DFT results

* zircon-type LuVO4 (I41/amd), (110) surface, 4.9 Å film: PBEsol conduction band minimum below the vacuum level 4.7 eV
* ordered CuGa$_{0.5}$Al$_{0.5}$O$_2$(010) surface (C2/m), thickness t = 5.9 Å: PBE conduction band minimum below the vacuum level 3.9 eV
* ordered Sn$_{0.5}$Si$_{0.5}$O$_2$(100) surface (Pmn2$_1$), thickness t = 8.9 Å: PBEsol conduction band minimum below the vacuum level 5.9 eV
* β-InSe (P63/mmc), sheet, 1 layer: r²SCAN+rVV10 conduction band minimum below the vacuum level 4.2 eV [expt.: InSe (layered, R3m): electron affinity = 4.45 eV (few layers)]
* ordered In$_{0.5}$Ga$_{0.5}$Se (P3m1), sheet, 2-layer: PBEsol+D3 conduction band minimum below the vacuum level 4.7 eV
* BiSbTe$_3$, sheet: PBE conduction band minimum below the vacuum level 4.3 eV
* β-GaS (P63/mmc), sheet, 4 layers: PBE+D3(BJ) conduction band minimum below the vacuum level 4.0 eV
* SnPb$_2$SeTe$_2$(11-20) surface (P-3m1), thickness t = 8.9 Å: WC conduction band minimum below the vacuum level 3.7 eV
* MgCdSSe (P3m1), (11-20) surface, 4.2 Å film: r²SCAN conduction band minimum below the vacuum level 3.4 eV
* rock-salt RbBr (Fm-3m), (110) surface, 7.4 Å film: PBE0@PBE conduction band minimum below the vacuum level 1.2 eV
* Cs2PdI2F4 (C2/m), (100) surface, 17.7 Å film: PBE conduction band minimum below the vacuum level 4.6 eV
* B1 magnesium monosulfide(110) surface, thickness t = 11.0 Å: PBEsol conduction band minimum below the vacuum level 3.4 eV
* ordered Ba$_{0.5}$Ca$_{0.5}$Ga$_2$P$_2$(11-20) surface (P-3m1), thickness t = 3.9 Å: PBE conduction band minimum below the vacuum level 2.6 eV
* Cs$_2$SnBr$_2$I$_4$(110) surface (Imm2), thickness t = 6.6 Å: PBEsol conduction band minimum below the vacuum level 4.9 eV
* AlAs (aluminium arsenide), (110) film, roughly 14 Å in thickness, outermost As sites occupied by P: PBEsol conduction band minimum below the vacuum level 4.7 eV
* Zn3SSeTe (P3m1, trigonal), (11-20) slab, slab thickness = 8.2 Å: PBE0@PBE conduction band minimum below the vacuum level 3.2 eV
* ordered Si$_{0.5}$Ge$_{0.5}$(11-20) surface (P-3m1), hydrogen-terminated film, 5.9 Å thick: PBE conduction band minimum below the vacuum level 3.2 eV
* CsI (caesium iodide), (110) film, ca. 10 Å thick: r²SCAN conduction band minimum below the vacuum level 1.2 eV
* GeSiO4 (Cmmm), (100) surface, 6.1 Å film: LDA conduction band minimum below the vacuum level 5.5 eV
* InSb (indium monoantimonide), (110) film, ca. 9 Å thick: r²SCAN conduction band minimum below the vacuum level 3.8 eV
* AlGa3Se2S2, sheet: PBE+D3(BJ) (remark: doubtful) conduction band minimum below the vacuum level 3.7 eV
* ordered LiAgCl$_{1.5}$Br$_{0.5}$(11-20) surface (R3m), thickness t = 5.7 Å: revPBE+D3(BJ) conduction band minimum below the vacuum level 2.5 eV
* GaAs (gallium monoarsenide), (110) surface, thickness t = 16.0 Å: r²SCAN conduction band minimum below the vacuum level 4.0 eV [expt.: electron affinity = 4.07 eV (single crystal, (110) face, photoelectric threshold minus gap)]
* GeSb$_2$S$_2$Te$_2$ (R3m), sheet, 1-layer: LDA (remark: doubtful) conduction band minimum below the vacuum level 5.6 eV
* ordered Ga$_{0.5}$Al$_{0.5}$Te, neutral aluminum antisite on the gallium site (Al$_\text{Ga}$) in a sheet, with -0.8% equibiaxial in-plane strain applied to a 36-atom cell: PBEsol (remark: doubtful) conduction band minimum below the vacuum level 3.6 eV
* BiSbI$_6$ (R3), sheet, 2-layer: PBEsol+D3 conduction band minimum below the vacuum level 4.1 eV
* ordered Ga$_{0.5}$Al$_{0.5}$P$_{0.75}$As$_{0.25}$(11-20) surface (R3m), thickness t = 7.9 Å: PBE conduction band minimum below the vacuum level 4.2 eV
* ordered Ga$_{0.75}$Al$_{0.25}$N(11-20) surface (P3m1), thickness t = 4.7 Å: rev-vdW-DF2 conduction band minimum below the vacuum level 4.4 eV
* YAuPb(110) surface (F-43m), thickness t = 4.8 Å: PBEsol conduction band minimum below the vacuum level 3.5 eV
* ordered Ga$_{0.75}$Al$_{0.25}$As(11-20) surface (P3m1), thickness t = 8.1 Å: PBE conduction band minimum below the vacuum level 3.8 eV
* ordered K$_{0.5}$Li$_{0.5}$AuS(010) surface (Amm2), thickness t = 14.7 Å: PBE (remark: doubtful: the cells may differ in a second way, such as a distortion that only some of them made, so their differences needn't come from the stated change) conduction band minimum below the vacuum level 3.0 eV
* Al$_3$As$_2$Sb(11-20) surface (P3m1), thickness t = 4.1 Å: PBE conduction band minimum below the vacuum level 3.6 eV